Computed values

## TiCuAl₂ (space group I-4m2)
HSE06 hybrid DFT results
mean density of states in a window of roughly ±0.2 eV centred on EF: 0.605 states/eV per atom
average Fermi velocity: 4.836 10⁵ m/s
Voigt–Reuss–Hill shear modulus: 57.10 GPa
E_VRH: 146.9 GPa
Poisson's ratio νH in the Hill approximation: 0.286
longitudinal wave velocity of the polycrystalline aggregate: 6.430 km/s

## TaAu (space group Cmme), at 20 GPa
DFT-LDA results
mean density of states in a window of roughly ±0.2 eV centred on EF: 0.626 states/eV per atom
average Fermi velocity: 5.302 10⁵ m/s

## RbICl2 (space group P63/mmc), on the lattice of KICl2
DFT (PBEsol) results
remark: without LO-TO splitting
highest optical phonon frequency at Γ: 297 cm⁻¹

## ordered Ga₀.₅In₀.₅S₀.₅Se₀.₅ (space group R3m)
DFT (PBEsol) results
V/N: 21 Å³/atom

## BaLa₂Cd (space group P4mm)
LDA (VWN) results
mean density of states in a window of roughly ±0.2 eV centred on EF: 1.386 states/eV per atom

## FeRu₃ (space group C2/m)
DFT (PBEsol) results
remark: not the ground state
Poisson's ratio νH in the Hill approximation: 0.218
longitudinal wave velocity of the polycrystalline aggregate: 6.509 km/s
transverse acoustic velocity vT in polycrystalline form: 3.910 km/s
ΘD (elastic): 551.4 K

## BaVAsO₆ (space group P312)
DFT (PBEsol) results
electron effective mass m*: 0.97 m_0

## Au₃Zn (space group I4/mmm)
r2SCAN+SOC results
V/N: 17 Å³/atom
experimental value: Au3Zn (Cmce): volume 16.26 Å³/atom (diffraction)

## Ca2Au3Ga (space group Pmm2)
MS0 results
remark: doubtful: it relaxed to a cell whose proportions differ from the given one's by over 8%
calculated band gap Eg: 0.0 eV

## Ta₂CoAl₃ (space group R-3m)
r2SCAN+SOC results
mean density of states in a window of roughly ±0.2 eV centred on EF: 0.752 states/eV per atom

## ordered Ga₀.₈Al₀.₂P₀.₈Sb₀.₂ (space group Imm2), under biaxial strain of -3% in the (001) plane
GFN1-xTB (tight binding) results
V/N: 22 Å³/atom

## Mg₂PbSiAs₄ (space group I-4)
HISS results
calculated band gap Eg: 1.6 eV

## WHfS₄ (space group P-6m2), using the WMoS₄ cell parameters
r2SCAN+D3(BJ) results
remark: without LO-TO splitting
highest optical phonon frequency at Γ: 440 cm⁻¹

## Au₂SbAsS₄ (space group P1), under biaxial strain of -1% in the (010) plane
r2SCAN meta-GGA results
remark: without LO-TO splitting
highest optical phonon frequency at Γ: 413 cm⁻¹

## YRu₂RhB₂ (space group Cmmm)
r2SCAN meta-GGA results
lattice parameter along the a axis: 5.541 angstrom
b lattice parameter: 9.390 angstrom
c lattice constant: 3.011 angstrom
calculated density: 8.807 g/cm³
mean distance to the closest neighbouring atom: 2.317 angstrom

## orthorhombic tridymite (silicon dioxide) (space group C222₁), ε_[001] = -2%, uniaxial
PBEsol0 results
calculated smallest direct gap: 8.209 eV
experimental value: unstrained SiO2 (P42/mnm): optical gap 8.75 eV (single crystal, 290 K, optical absorption threshold)

## Sr₄NiPtCu₂P₄ (space group Imm2), under biaxial strain of -1% in the (001) plane
HSE06 hybrid DFT results
V/N: 21 Å³/atom

## Na₂PbSe₂ (space group P-3m1)
DFT (PBEsol) results
lowest zone-center optical phonon frequency (negative if imaginary): 49.83 cm⁻¹
relative permittivity εr (electronic contribution, averaged over directions): 7.672
orientationally averaged refractive index in the long-wavelength limit: 2.770

## HfZrCTe (space group P-6m2)
DFT-LDA results
V/N: 17 Å³/atom

## ordered Cs₀.₅K₀.₅AgO₂ (space group C2)
DFT (PBEsol) results
bulk elastic modulus: 23 GPa

## Cu2N2C2SO (space group Pm)
rVV10 results
lowest zone-center optical phonon frequency (negative if imaginary): 45.94 cm⁻¹

## ordered In₀.₂Ga₀.₈P₀.₆Sb₀.₄ (space group R3m), under biaxial strain of +3% in the (0001) plane
DFT (PBEsol) results
remark: doubtful: differences from other cells or methods may come from unequal k-meshes, smearings or other settings
lowest zone-center optical phonon frequency (negative if imaginary): 36.84 cm⁻¹

## indium gallium zinc oxide (space group R3m), shear strain of +3% between the [0001] and [11-20] directions
DFT (PBEsol) results
E_strain: 1.974 meV atom⁻¹
τ_shear: 1.806 GPa

## CrMo₂Pt₆Zn₃ (space group Cmmm)
r2SCAN meta-GGA results
remark: not the ground state
lowest zone-center optical phonon frequency (negative if imaginary): 69.18 cm⁻¹

## ordered NbGe₀.₇₅Sn₀.₂₅ (space group Pm)
PET-OMAD-S (machine-learned potential) results
V/N: 19 Å³/atom

## rocksalt hafnium monocarbide, under biaxial strain of +1% in the (111) plane
HSE06 hybrid DFT results
mean density of states in a window of roughly ±0.2 eV centred on EF: 0.099 states/eV per atom
E_strain: 4.248 meV atom⁻¹
mean in-plane normal stress in the tension-positive convention: 5.463 GPa

## NbRuNiAl (space group I-4m2), under 2 GPa pressure
r2SCAN meta-GGA results
lowest zone-center optical phonon frequency (negative if imaginary): 151.5 cm⁻¹

## Ir7Sn (space group Fm-3m)
SCAN results
mean density of states in a window of roughly ±0.2 eV centred on EF: 0.645 states/eV per atom

## AgBS₂ (space group C2/c)
rVV10 results
calculated smallest direct gap: 1.777 eV

## ordered Sn₀.₂₅Si₀.₁₂₅Ge₀.₆₂₅ (space group Cm), under biaxial strain of +2% in the (001) plane
r2SCAN meta-GGA results
lattice parameter along the a axis: 14.00 angstrom
b lattice parameter: 4.228 angstrom
c lattice constant: 7.129 angstrom
calculated density: 5.037 g/cm³
mean distance to the closest neighbouring atom: 2.504 angstrom
distance from tin to the closest atom in its first coordination shell: 2.635 angstrom

## tungsten triselenide (space group Pm-3m), under biaxial strain of +0.8% in the (001) plane
r2SCAN meta-GGA results
mean in-plane normal stress in the tension-positive convention: 1.249 GPa

## K₃AuI₂ (space group I4/mmm)
DFT-LDA results
Voigt–Reuss–Hill shear modulus: 6.93 GPa
E_VRH: 18.19 GPa
C11: 25.49 GPa
C12: 19.36 GPa
C13: 3.61 GPa